{"compound": "trigonal SrCd2Sb2", "space_group": "P-3m1", "method": "r2SCAN meta-GGA", "mass per unit volume [g/cm3]": 5.989, "average nearest-neighbour interatomic distance [Å]": 2.992, "lattice parameter a [Å]": 4.751, "length of lattice vector c [Å]": 7.885, "average of the 7 shortest interatomic distances from the Sb site [Å]": 3.119, "measured": "a = 4.709, c = 7.822 Å (diffraction)"}
{"compound": "orthorhombic Fe6Co2Pt3Ni", "space_group": "Amm2", "system": "+0.75% biaxial strain in the (100) plane", "method": "DFT (PBEsol)", "remark": "doubtful", "strain energy [meV per atom]": 0.658}
{"compound": "monoclinic InScS2", "space_group": "P2", "method": "HSE06 hybrid DFT", "calculated band gap E_g [eV]": 0.3}
{"compound": "tetragonal PaAsSe", "space_group": "P4/nmm", "method": "r2SCAN meta-GGA", "remark": "doubtful", "mean atomic volume [Å3/atom]": 23}
{"compound": "rhombohedral NiMoO3", "space_group": "R-3", "method": "DFT (PBEsol)", "E_f [eV atom⁻¹]": -1.4}
{"compound": "triclinic C28H24N2O4S4", "space_group": "P-1", "system": "at 2 GPa", "method": "HSE06+D3(BJ)", "effective mass of electrons [m0]": 1.64}
{"compound": "orthorhombic NbV2CrN4", "space_group": "Cmmm", "method": "DFT (PBEsol)", "DOS within ~0.2 eV of E_F [states/eV per atom]": 0.815, "spin polarisation near the Fermi level [%]": 6.25, "maximum local spin moment [μ_B]": 1.872}
{"compound": "orthorhombic CClN", "space_group": "Imm2", "method": "AFQMC", "atomisation energy per atom [eV atom⁻¹]": 4.228}
{"compound": "tetragonal MgB2SiN4", "space_group": "I-42m", "method": "TASK", "effective mass of electrons [m0]": 0.41}
{"compound": "orthorhombic Cr5Ni3", "space_group": "Cmmm", "method": "DFT (PBEsol)", "mass per unit volume [g/cm3]": 8.368, "average nearest-neighbour interatomic distance [Å]": 2.428, "lattice parameter a [Å]": 6.911, "cell parameter along the b axis [Å]": 7.298, "length of lattice vector c [Å]": 3.432, "average of the 14 shortest interatomic distances from the Ni site [Å]": 2.613}
{"compound": "rhombohedral C4F6", "space_group": "R-3m", "system": "+3% biaxial strain in the (0001) plane, other dimensions held", "method": "PBEsol+D3(BJ)", "strain energy [meV per atom]": 3.167, "average in-plane stress (tensile positive) [GPa]": 1.283}
{"compound": "triclinic C9H8BrNO", "space_group": "P-1", "system": "at 2 GPa", "method": "optB88-vdW", "calculated minimum direct energy gap [eV]": 2.780}